Computed values

Q: What does rVV10 give for Nb<sub>2</sub>PdSSe<sub>5</sub> [Cm]?
A: The calculated band-gap energy is 0.00 eV.

Q: What does HSE12+SOC give for the (100) surface of CdTe [P42/mnm] (11.9 Å film)?
A: The calculated band-gap energy is 2.14 eV.
In the lab, bulk CdTe (F-43m) shows a band gap of 1.5 eV (bulk).

Q: What does HSE06 give for a (001)-oriented Fe<sub>4</sub>Ni<sub>7</sub>Pd surface [P-1] (6.1 Å thin film)?
A: The calculated band-gap energy is 0.00 eV.

Task: estimate the HSE06 result for a (100)-oriented Au<sub>2</sub>SnSrZn surface [I-4m2] (6.6 Å thin film).
Answer: calculated band-gap energy 0.00 eV

Q: What does HSE06 give for Ce<sub>4</sub>N<sub>2</sub>Se<sub>3</sub> [C2/c] (remark: doubtful)?
A: The calculated band-gap energy is 1.07 eV.

Task: estimate the PBEsol result for ordered Ru<sub>2</sub>Si<sub>2.25</sub>Ge<sub>0.75</sub> [C2] (remark: doubtful: this method may have relaxed the cell to another structure than the given one).
Answer: calculated band-gap energy 0.30 eV

Q: What does HSE06+D3 give for As<sub>2</sub>Br<sub>2</sub>SSe [Pm]?
A: The calculated band-gap energy is 1.70 eV.

Task: estimate the GW (G₀W₀@r²SCAN) result for a (110)-oriented Ba<sub>2</sub>O<sub>7</sub>V<sub>2</sub> surface [C2/m] (6.2 Å thin film) (remark: doubtful).
Answer: calculated band-gap energy 6.58 eV
In experiments on bulk Ba2O7V2 (P-1), the band gap is 3.09 eV (powder, UV-visible absorption edge).

Task: estimate the HSE06@PBE result for Ge<sub>2</sub>HfO<sub>8</sub>Si [Immm].
Answer: calculated band-gap energy 4.18 eV

Task: estimate the PBEsol+DMFT result for CoLaOP [P4/nmm].
Answer: calculated band-gap energy 0.00 eV
As measured, it has a band gap of 0 eV (metallic, no gap).

Q: What does HSE06 give for K3OBr [P4/mbm]?
A: The calculated band-gap energy is 2.14 eV.

Q: What does HSEsol give for a (100)-oriented ordered Sc<sub>0.5</sub>Al<sub>0.5</sub>N surface [P4/nmm] (12.3 Å thin film)?
A: The calculated band-gap energy is 1.77 eV.

Task: estimate the r2SCAN result for a (001)-oriented CoLa<sub>3</sub> surface [Pnma] (16.2 Å thin film).
Answer: calculated band-gap energy 0.00 eV
As measured, bulk CoLa3 (D0_11, Pnma) has a band gap of 0 eV (a metal, no gap).

Task: estimate the r2SCAN result for a (110)-oriented Nowotny–Juza AsLiZn surface (8.3 Å thin film).
Answer: calculated band-gap energy 1.37 eV
Measurements on bulk AsLiZn (F-43m) find a band gap of 1.51 eV.

Q: What does PBEsol give for a (001)-oriented F<sub>6</sub>GaY surface [Fm-3m] (4.1 Å thin film)?
A: The calculated band-gap energy is 4.50 eV.

Q: What does MS0 give for Sr<sub>4</sub>Te<sub>5</sub>Y [I4/m]?
A: The calculated band-gap energy is 0.00 eV.